DFT results

compound & space group & case & functional & remark & result & experiment \\
\hline
CsTiVF6 & F-43m, #216 & - & r²SCAN & - & mass density 4.09 g/cm³; ΔE vs. competing phases 94 meV per atom; cohesive energy of the solid 4.99 eV per atom & - \\
La3Rh3B2 & P-62m & no spin & r²SCAN & - & formation energy -0.54 eV per atom & - \\
SrMgF4 & Cmc21 & - & r2SCAN+rVV10 & - & shear modulus 37 GPa; elastic modulus (E) 95 GPa & - \\
Lu2MnSe4 & Fd-3m & - & r²SCAN & - & calculated E_g^dir 1.67 eV & - \\
V4C2N & P4_122, #91 & compare: mixture & LDA & - & calculated LDA band gap 0.00 eV & - \\
RbMg4Bi3 & P4/mmm & - & PBE & - & mean atomic volume 33.6 Å³/atom & - \\
GdRhS2 & P4/mmm & - & the learned potential PET-OMATPES & - & E(lowest other structure found) − E(crystal) with both relaxed by an MLIP alone -165 meV per atom & - \\
Ba3Mn9Sb2As6 & I-4m2 & - & r2SCAN+rVV10 & - & magnetic moment per atom 0.25 Bohr magnetons per atom & - \\
CaPt2O4 & P4_2/mmc, #131 & - & r2SCAN+rVV10 & the magnetic order is undecided & magnetic moment per atom 0.08 Bohr magnetons per atom & - \\
BiCoO(AsO4) & P-1 & - & r2SCAN+U & - & largest local moment 2.60 μ_B; saturation magnetisation μ_0M_s 0.00 T; lowest energy among non-FM spin configurations, referenced to FM -4 meV per magnetic atom & - \\
Rb4N5(N3)Br2 & Amm2, #38 & - & r2SCAN+rVV10 & - & mean atomic volume 21.8 Å³/atom & - \\
TiVO2 & R-3m, #166 & no spin & PBE & - & mean atomic volume 9.5 Å³/atom & - \\
Mg4S5O18 & P-1, #2 & - & r2SCAN+rVV10 & - & incompressibility 71 GPa & - \\
Gd2Al & Pnma, #62 & - & r²SCAN & - & largest local moment 7.47 μ_B; saturation magnetisation μ_0M_s 2.19 T; absolute value of the spin polarization at E_F 32 %; lowest energy among non-FM spin configurations, referenced to FM 12 meV per magnetic atom & - \\
HfFe6Be6 & C2/m, #12 & - & r²SCAN & - & largest local moment 2.39 μ_B; saturation magnetisation μ_0M_s 0.98 T; absolute value of the spin polarization at E_F 11 %; lowest energy among non-FM spin configurations, referenced to FM 90 meV per magnetic atom & - \\
Sr3CrSbO3 & P63/m & - & r2SCAN+rVV10 & - & mass density 4.87 g/cm³; ΔE vs. competing phases -23 meV per atom; cohesive energy of the solid 5.01 eV per atom & - \\
La4CuCd3 & P4/mmm, #123 & - & r²SCAN & - & largest local moment 0.16 μ_B; saturation magnetisation μ_0M_s 0.04 T; absolute value of the spin polarization at E_F 7 %; lowest energy among non-FM spin configurations, referenced to FM 10 meV per magnetic atom & - \\
RbFe2S3 & Cmcm, #63 & - & r²SCAN & - & mean atomic volume 24.2 Å³/atom & volume = 23.52 Å³/atom (diffraction) \\
Ba2AuBi & Fm-3m, #225 & - & HSE06 & - & mean atomic volume 36.6 Å³/atom & - \\
Co9NiH2 & P4/m, #83 & double counting: fixed, kelvin: 600 & PBEsol+DMFT at 600 K with a fixed double counting & - & percentage of magnetic-ion-derived states at the poorer edge of the DMFT gap E_g, reported as 0 if E_g is zero or set by a wide band 0.0 % & - \\
barium cobalt orthosilicate (BaCoSiO4) & I-4, #82 & - & r2SCAN+U & the magnetic order is undecided & largest local moment 2.52 μ_B; saturation magnetisation μ_0M_s 0.30 T; lowest energy among non-FM spin configurations, referenced to FM -0.1 meV per magnetic atom & - \\
LiMn2O3 & Cmc2_1, #36 & - & r²SCAN & - & formation energy -1.95 eV per atom & - \\
LuCl3 & P-31m & - & r²SCAN & - & magnetic moment per atom 0.00 Bohr magnetons per atom & - \\
Sr3CaTa2O9 & P-3m1, #164 & - & r2SCANh & - & mean atomic volume 14.0 Å³/atom & - \\